Computed values

| Compound | Symmetry | Case | Theory | Remark | Result | lab value |
|---|---|---|---|---|---|---|
| NiAg2Mn2O6 | #146 | - | HSE06 | - | lattice parameter a 5.011 Å; unit-cell edge length c 17.49 Å; density ρ 6.293 g/cm^3; nearest-neighbor distance averaged over all atoms 2.029 Å; smallest first-neighbour distance of oxygen 1.897 Å; maximum distance from O to its first-shell neighbors 2.053 Å | - |
| FeCo4Zn5 | P4/mmm | - | SevenNet-l3i5 (machine-learned potential) | doubtful: it relaxed to a cell whose proportions differ from the given one's by over 8% | ΔHf -0.03 eV atom⁻¹ | - |
| AuCuO2 | #166 | - | r2SCAN | - | ΔHf -0.05 eV atom⁻¹ | - |
| BaMgF4 | #63 | - | HSE06 | - | calculated bandgap 9.45 eV | BaMgF4 (Cmc21): optical gap = 9.5 eV (absorption onset from transmission and excitation spectra) |
| CN | #58 | 8 GPa | TASK | - | directionally averaged hole effective mass (harmonic mean) 0.547 mₑ | - |
| Fe5PtZnNi3 | P4mm | - | PBEsol | - | magnetization M 1.48 μB/atom | - |
| Cs2ScCl5 | #123 | - | PBEsol | - | lowest optical phonon frequency at Γ (imaginary shown as negative) 39.02 cm^-1; direction-averaged optical dielectric constant 2.777; direction-averaged n(0) 1.666; extraordinary minus ordinary refractive index 0.063 | - |
| Ta2TiO6 | #8 | - | r2SCAN | - | calculated bandgap 0.21 eV | - |
| Hg3Zn3SSe5 | #156 | biaxially strained by +3.6% in the (0001) plane, cell otherwise fixed | r2SCAN | - | strain energy 23.44 meV/atom; mean in-plane stress σ∥ (positive = tensile) 3.838 GPa | - |
| TaNb4Ru5 | P2/m | at 7.5 GPa | PBEsol | - | calculated bandgap 0.00 eV | - |
| Cu2AlBSe4 | #82 | - | PBEsol | - | lattice parameter a 5.382 Å; unit-cell edge length c 10.45 Å; density ρ 5.277 g/cm^3; nearest-neighbor distance averaged over all atoms 2.198 Å | - |
| MgC4O4 | #141 | - | MS0 | - | me* 1.54 mₑ | - |
| NiAl3 | Pmmm | -0.8% biaxial strain in the (001) plane | LDA | - | DOS within ~0.2 eV of EF 0.365 states/eV per atom; mean Fermi speed 8.135 10⁵ m/s; strain energy 0.955 meV/atom; mean in-plane stress σ∥ (positive = tensile) -1.172 GPa | - |
| rocksalt RbH | #225 | - | r²SCAN+rVV10 | - | volume per atom 26.4 Å³/atom | volume = 27.35 Å³/atom (298 K, diffraction) |
| PbGe3O8 | #12 | - | LDA | - | directionally averaged hole effective mass (harmonic mean) 1.498 mₑ | - |
| NbW2Pt2Al4 | #21 | 8 GPa | r2SCAN | - | maximum distance from Al to its first-shell neighbors 2.802 Å; volume change -3.676 % | - |
| Cr2Cu4Al5In3 | #5 | - | r2SCAN | doubtful: it includes the strain energy of another functional's geometry | ΔHf 0.02 eV atom⁻¹ | - |
| LiHfRhPb | #216 | - | PBEsol+DMFT | - | calculated bandgap 1.17 eV | - |
| Ir2Sn2SeS | #7 | -2.4% equibiaxial strain in (010) | SevenNet-0 (machine-learned potential) | - | strain energy 9.663 meV/atom; mean in-plane stress σ∥ (positive = tensile) -3.321 GPa | - |
| α-SnO | #129 | -1.2% [110] uniaxial strain | MVS | - | calculated bandgap 0.00 eV | unstrained SnO (P4/nmm): band gap = 0.7 eV (indirect, approximate) |
| Rh7Ni2 | P-31m | - | PBEsol | - | DOS within ~0.2 eV of EF 1.672 states/eV per atom; degree of spin polarisation around EF 0.49 %; Voigt–Reuss–Hill shear modulus 144.4 GPa; modulus of elasticity (Hill average) 369.1 GPa; elastic constant C11 498.1 GPa; elastic constant C12 190.3 GPa | - |
| CePt4In | #216 | +1% equibiaxial strain in (001) | PET-OMat-S (machine-learned potential) | - | volume per atom 19.0 Å³/atom | - |
| Hf2Zr2RuRh3 | #6 | Amm2 ordering, 40% unlike pairs | AM05 | - | DOS within ~0.4 eV of EF 0.482 states/eV per atom | - |
| He | #229 | 1.5 GPa | r²SCAN+D3(BJ) | doubtful: two programs disagree under rVV10 | volume per atom 10.9 Å³/atom | - |
| HfRhGe | #62 | - | PBEsol | - | bulk elastic modulus 191 GPa | - |
| CeRuFe | #74 | - | LDA | - | DOS within ~0.2 eV of EF 1.380 states/eV per atom; degree of spin polarisation around EF -30.26 %; largest on-site spin moment 1.645 μB | - |
| B2 VRu | Pm-3m | - | PET-OMat-S (machine-learned potential) | - | bulk elastic modulus 227 GPa | - |
| InGa3Al4N8 | P3m1 | at 3 GPa | HSE06 | - | me* 0.37 mₑ | - |
| Mg3ZnIn2P2N8 | #1 | keeping the Mg3ZnGa2P2N8 lattice | HSE06+BSE | - | BSE refractive index at 589 nm 2.198 | - |
| AgCdGaTe2Se | #9 | +3% equibiaxial strain in (100) | PBEsol0 | - | calculated direct band gap 1.454 eV | - |
| Ba4SnGe3O12 | P1 | +2% biaxial strain in the (001) plane, other dimensions held | r²SCAN0 | - | calculated direct band gap 5.790 eV | - |
| Ga6N2P3As | #156 | - | PBEsol | - | DOS within ~0.4 eV of EF 0.066 states/eV per atom; Voigt–Reuss–Hill shear modulus 48.97 GPa; modulus of elasticity (Hill average) 125.3 GPa; elastic constant C11 155.1 GPa; elastic constant C12 67.95 GPa; elastic constant C13 49.62 GPa | - |